First-principles data

[r2SCAN meta-GGA] tetragonal MnNi14As (manganese nickel arsenide) [P4/mmm], neutral Ni-site vacancy (V(Ni)) (site 5 of 5), supercell of 32 atoms: average DOS within approximately ±0.4 eV of the Fermi level = 0.959 states/eV per atom, spin polarization around the Fermi energy = -63.20 %, total magnetic moment per cell = 24.43 Bohr magnetons, maximum spin magnetic moment on a single atom = 3.722 Bohr magnetons
[HSE06 hybrid DFT] Mg2Pd2Ga3 [C2/m], (001) surface, 6.2 Å film: vacuum work function = 4.1 eV
[SCAN+rVV10] Mg2Pt4AlSi3 [P-4m2], neutral Pt-on-Si antisite (8-fold site), 40-atom cell: average DOS within approximately ±0.4 eV of the Fermi level = 0.326 states/eV per atom
[HSE06 hybrid DFT] PtZn3 intermetallic, film with its surfaces parallel to the (100) planes, ≈8 Å thick, Pt → Pd substitution at the outermost Pt sites (remark: doubtful): vacuum work function = 4.4 eV
[HSE06 hybrid DFT] rhombohedral Ga4Al2N5P [R3], C incorporated on the N sublattice (C(N)) (site 3 of 3), 1-in-10 replacement: computed gap between the highest occupied and lowest unoccupied levels = 0.000 eV
[PBEsol+DMFT] tetragonal CrCo4 intermetallic [I4/m], (110) slab, film thickness 7.7 Å: maximum long-time d-shell magnetic moment in the paramagnetic phase = 1.036 Bohr magnetons, largest instantaneous d-shell magnetic moment = 2.191 Bohr magnetons, quasiparticle mass enhancement = 2.159
[HSE06 hybrid DFT] orthorhombic SrPd2Sb (strontium palladium antimonide) [Pnma]: average DOS within approximately ±0.4 eV of the Fermi level = 0.237 states/eV per atom
[HSE06 hybrid DFT] monoclinic YAgS2 (yttrium silver sulfide) [C2], (100) slab, film thickness 10.0 Å: E_surf = 0.5 J/m2
[DFT (PBEsol)] BaPdCuGa2 [P4/nmm], (110) surface, 8.7 Å film: average DOS within approximately ±0.2 eV of the Fermi level = 0.634 states/eV per atom
[DFT (PBEsol)] monoclinic B48AuSi15 [Cm]: computed width of the largest electronic gap close to EF = 1.062 eV, computed gap between the highest occupied and lowest unoccupied levels = 0.000 eV
[BEEF-vdW] tetragonal ScTiNi4Al2 intermetallic [P4/mmm]: average DOS within approximately ±0.4 eV of the Fermi level = 0.708 states/eV per atom
[SG4] orthorhombic CuSn2 intermetallic [Pnma], (001) slab, film thickness 17.6 Å: average DOS within approximately ±0.2 eV of the Fermi level = 0.405 states/eV per atom
[HSE06 hybrid DFT] chalcopyrite AgTlS2: formation energy per atom = -0.2 eV per atom
[DFT (PBEsol)] tetragonal CaMnRhP2 (calcium manganese rhodium phosphide) [I-4m2], neutral interstitial O (O(i)), 25-atom supercell, referenced to the pure elements: E_f = -1.3 eV
[r2SCAN meta-GGA] MgPtPd4 [Cmmm]: average DOS within approximately ±0.4 eV of the Fermi level = 0.858 states/eV per atom
[r2SCAN meta-GGA] orthorhombic Sr2In3 intermetallic [Fdd2]: average DOS within approximately ±0.4 eV of the Fermi level = 0.498 states/eV per atom
[r2SCAN+D4] Hg2Zn2STe3 [Cm], (010) surface, 4.3 Å film: electron affinity (EA) = 3.4 eV
[r2SCAN+D4] In5AlP4Sb2 [Cm] (remark: doubtful: it includes the strain energy of another functional's geometry): formation energy per atom = -0.3 eV per atom
[SOGGA] GaAl6P6As [R3m], neutral As-on-P antisite (site 6 of 6), 42-atom cell, from the pure elements: E_f = 0.3 eV
[HISS] tetragonal YSc4Pd5 intermetallic [P4/mmm], (110) slab, film thickness 7.0 Å: average DOS within approximately ±0.2 eV of the Fermi level = 0.529 states/eV per atom
[HSE06 hybrid DFT] hexagonal Au2InSn3 intermetallic [P-6m2], Zn incorporated on the Sn sublattice (Zn(Sn)) (site 4 of 4), 1-in-18 replacement (remark: doubtful): average DOS within approximately ±0.4 eV of the Fermi level = 0.412 states/eV per atom
[r2SCAN meta-GGA] rhombohedral KFeS3 (potassium iron sulfide) [R-3m]: elastic modulus C44 = 9.63 GPa, Poisson's ratio (Hill) = 0.320, polycrystalline longitudinal sound velocity = 4.468 km/s, S-wave velocity of the polycrystalline material = 2.297 km/s, Debye temperature from elastic constants = 275.9 K
[mBEEF] monoclinic Cu2CdGeS3Se [Cm]: electron effective mass = 0.14 m_0
[r2SCAN meta-GGA] Heusler Co2FeSi, Pb incorporated on the Fe sublattice (Pb(Fe)), 1-in-8 replacement: average DOS within approximately ±0.4 eV of the Fermi level = 0.314 states/eV per atom, total magnetic moment per cell = 43.99 Bohr magnetons, maximum spin magnetic moment on a single atom = 3.104 Bohr magnetons
[TM] two-layer pseudowollastonite (CaSiO3) [C2/c], Sn incorporated on the Si sublattice (Sn(Si)) (site 1 of 2), 1-in-6 replacement (remark: doubtful: it includes the strain energy of another functional's geometry): substitution energy E_sub = 5.3 eV
[DFT-LDA] cubic Rb2TcCl6 (rubidium technetium chloride) [Fm-3m], neutral Tc-site vacancy (V(Tc)), supercell of 36 atoms: average DOS within approximately ±0.4 eV of the Fermi level = 0.782 states/eV per atom
[r2SCAN meta-GGA] orthorhombic Li2FeBr4 (lithium iron bromide) [Cmmm]: length of lattice vector a = 7.819 Å, b-axis length = 10.77 Å, length of lattice vector c = 3.868 Å
[DFT (PBEsol)] monoclinic Pd2Au6Al intermetallic [C2/m], (110) slab, film thickness 11.6 Å: average DOS within approximately ±0.2 eV of the Fermi level = 0.372 states/eV per atom
[DD-RSH-CAM] triclinic Na4TiO4 (sodium titanium oxide) [P-1], neutral Na-site vacancy (V(Na)) (site 1 of 4), supercell of 36 atoms: computed width of the largest electronic gap close to EF = 3.639 eV, computed gap between the highest occupied and lowest unoccupied levels = 3.346 eV, total magnetic moment per cell = 1 Bohr magnetons, maximum spin magnetic moment on a single atom = 0.778 Bohr magnetons
[DFT (PBEsol)] Sc3RhAl3Sn2, (10-10) film, about 12 Å thick (on the ordered crystal's own axes), with Er for the outermost Sc: vacuum work function = 3.2 eV
[DFT (PBEsol)] orthorhombic Ta2O5 (tantalum oxide) [Cmmm], neutral interstitial Au (Au(i)), supercell of 28 atoms: computed width of the largest electronic gap close to EF = 1.751 eV, computed gap between the highest occupied and lowest unoccupied levels = 0.000 eV [expt.: undoped Ta2O5 (Amm2): band gap = 4.0 eV (powder, diffuse reflectance)]
[r2SCAN meta-GGA] tetragonal Hf4CuP (hafnium copper phosphide) [P4/mcc], Zn incorporated on the Cu sublattice (Zn(Cu)), 1-in-4 replacement: substitution energy E_sub = -0.2 eV